r²SCAN predicts that a Pb atom occupying a Ta lattice site (next to 6 C) in NbTaCN (P3m1) (1/12 substitution) has a density of states within about 0.4 eV of the Fermi level of 0.353 states/eV per atom.

r²SCAN predicts that a neutral vacancy on the N sublattice in InHf4GeN2 (P-6m2) (simulation box of 32 atoms) has a density of states within about 0.4 eV of the Fermi level of 0.420 states/eV per atom.

rev-vdW-DF2 predicts that a La atom occupying an Y lattice site in Ru2YCP (C2/c) (1/6 substitution) has a density of states within about 0.4 eV of the Fermi level of 0.368 states/eV per atom.

GGA-PBEsol gives NiPtCoSi6 (P3m1) a density of states within about 0.4 eV of the Fermi level of 0.199 states/eV per atom.

r²SCAN+rVV10 gives Al9MoNbTa (Cm) a density of states within about 0.4 eV of the Fermi level of 0.186 states/eV per atom, a spin polarisation near the Fermi level of 16.04 % and a largest spin moment on one atom of 0.505 μB.

r²SCAN predicts that Zr substituting for Sc (site 1 of 2) in YSc3Sb4 (Cmmm) (1 in 12) has a density of states within about 0.4 eV of the Fermi level of 0.192 states/eV per atom.

GGA-PBEsol predicts that a neutral vacancy on the Sn sublattice (next to 1 Ag, 2 Au and 3 Ni) in Sn4AgAuNi2 (C2/m) (simulation box of 32 atoms) has a density of states within about 0.4 eV of the Fermi level of 0.502 states/eV per atom.

LDA predicts that GaPdLa (P-6m2) has a density of states within about 0.4 eV of the Fermi level of 0.787 states/eV per atom.

r²SCAN predicts that a Zr atom occupying a Sn lattice site in NiAs-type SnIr (with 4.17% zirconium) has a density of states within about 0.4 eV of the Fermi level of 0.400 states/eV per atom.

r²SCAN predicts that CrMoWC3 (P-6) has a density of states within about 0.4 eV of the Fermi level of 0.246 states/eV per atom.

PBEsol+U predicts that CdPdGd (P-62m) has a density of states within about 0.4 eV of the Fermi level of 0.644 states/eV per atom, a spin polarisation near the Fermi level of 10.54 % and a largest spin moment on one atom of 6.972 μB.

GGA-PBEsol predicts that a neutral Sn vacancy (site 1 of 2) in CrSn4Se8 (R-3m) (26-atom cell) has a density of states within about 0.4 eV of the Fermi level of 0.300 states/eV per atom, a spin polarisation near the Fermi level of 20.82 %, a net spin moment of the cell of 5.782 μB and a largest spin moment on one atom of 2.651 μB.

As measured, Fe3Ge (Pm-3m) has an ordered moment of 2.2 μB (for Fe, by magnetisation measurements). r²SCAN gives Fe3Ge (Pm-3m) a density of states within about 0.4 eV of the Fermi level of 0.452 states/eV per atom, a spin polarisation near the Fermi level of -5.42 % and a largest spin moment on one atom of 2.748 μB.

LAK gives Zr3Ti3Ge2Si (P-62m) a density of states within about 0.4 eV of the Fermi level of 0.591 states/eV per atom.

r²SCAN gives a neutral vacancy on the Zr sublattice (site 2 of 3) in Zr3S4Te2 (P3m1) (simulation box of 36 atoms) (remark: doubtful: the cell, or its vacuum, may be too small for this result) a density of states within about 0.4 eV of the Fermi level of 0.196 states/eV per atom.

r²SCAN+D3(BJ) gives a N atom occupying an O lattice site in Ti3SiO (Cmcm) (1/6 substitution) a density of states within about 0.4 eV of the Fermi level of 0.461 states/eV per atom.

HSE06 predicts that a Rh atom occupying a Si lattice site in ThSi2-type yttrium disilicide (1/20 substitution) has a density of states within about 0.4 eV of the Fermi level of 0.347 states/eV per atom.

GGA-PBEsol predicts that Ag substituting for Cu in WPd3Cu2 (P4/mmm) (1 in 8) has a density of states within about 0.4 eV of the Fermi level of 0.648 states/eV per atom.

r²SCAN+D3(BJ)-ATM gives a neutral Pd-on-Ge antisite (site 2 of 3) in RhPd3Y2Ge4 (P-4m2) (simulation box of 40 atoms) a density of states within about 0.4 eV of the Fermi level of 0.470 states/eV per atom.

r²SCAN+rVV10 predicts that a Mn atom occupying a Mo lattice site in MoNbTi (P3m1) (1/9 substitution) has a density of states within about 0.4 eV of the Fermi level of 1.046 states/eV per atom.

GGA-PBEsol predicts that a neutral vacancy on the Al sublattice (site 2 of 3) in Al4ZnCu3La2 (P-4m2) (simulation box of 30 atoms) has a density of states within about 0.4 eV of the Fermi level of 0.626 states/eV per atom.

r²SCAN gives In2AgAu8 (Immm) a density of states within about 0.4 eV of the Fermi level of 0.312 states/eV per atom.

GGA-PBEsol gives a neutral Ti-on-Rh antisite in Cu4RhTi (F-43m) (simulation box of 24 atoms) a density of states within about 0.4 eV of the Fermi level of 0.802 states/eV per atom.

HSE12s predicts that a neutral vacancy on the Cu sublattice in CuRh3 (C2/m) (simulation box of 32 atoms) has a density of states within about 0.4 eV of the Fermi level of 0.828 states/eV per atom.